Calculated properties

With hybrid DFT (HSE06), we obtain for antiperovskite Ca3BiN (space group Pm-3m) a computed band gap of 1.05 eV. Calculations on ordered Ge₀.₈₇₅Si₀.₁₂₅ (space group R3m) with hybrid DFT (HSE06) yield a computed band gap of 0.88 eV. Calculations on KCo2Sb2 (space group I4/mmm) with r2SCAN+rVV10 yield a shear modulus of 18 GPa and a Young's modulus of 45 GPa. With r2SCAN+U with 0 eV on Mn, we obtain for SrMn4(PO4)6 (space group R-3) (element: O, u: Mn 0) an energy of a vacancy of O in a face of 0.01 eV. Calculations on (NO₂)₈(ClF₆)(PF₆)₇ (space group Cmmm) with HSE06+D3 yield a formation energy of -1.71 eV/atom. With DFT (r2SCAN), we obtain for Zr₅Pd₆Sn₉ (space group R3m) a formation energy of -0.64 eV/atom. With DFT (r2SCAN), we obtain for Pb₃BiTe₄ (space group Pm3̄m) a shear modulus of 16 GPa and a Young's modulus of 42 GPa. Calculations on RbGa₂Al₅O₂N₆ (space group I4̄m2) with hybrid DFT (HSE06) yield a computed least direct gap of 4.62 eV. With the study of a defect (r2SCAN, against HSE06's band edges), we obtain for the point defect V_O in Sc₃AlO₆ (space group R3̄) a mid-gap formation energy of an O vacancy at the oxygen-poor limit of 0.12 eV. Calculations on Ba23HgSb8(BO3)8 (space group P3m1) with HSEsol yield a net magnetic moment of 0.00 μB/atom. Calculations on Hf6ReZn5 (space group Cmmm) with DFT (PBEsol) yield a density of 12.67 g/cm³ and a states at Fermi level of 0.47 per eV per atom. Calculations on a (101̄0)-oriented surface of Ca₄Ga₆O₁₂(O₂) (space group R3m) with DFT (r2SCAN) yield a surface energy of 1.16 J/m2. In experiments on Si (diamond structure, Fd-3m), the cohesive energy is 4.63 eV per atom. In experiments on Si (diamond, Fd-3m), the density is 2.329 g/cm³ (300 K). Calculations on Si (space group Pnna) with DFT (r2SCAN) yield a density of 2.26 g/cm³ and a cohesive energy of 4.57 eV/atom. With DFT (r2SCAN), we obtain for Ba2Ca3Si2N6 (space group C2/m) a computed least direct gap of 2.46 eV. With a hybrid's calculation of manganese's light (HSE06 ΔSCF on r2SCAN+U's structure, scaled to measurement), we obtain for Ca₃Zn₃Te₂O₁₂ garnet (ion: Mn2+, site: Ca) an energy of Mn²⁺'s emission of 2.4 eV. Calculations on Cs₂MgSiS₄ (space group C2) with r2SCAN+U, scaled to measurement yield an energy of Mn²⁺'s emission from r2SCAN+U of 1.73 eV.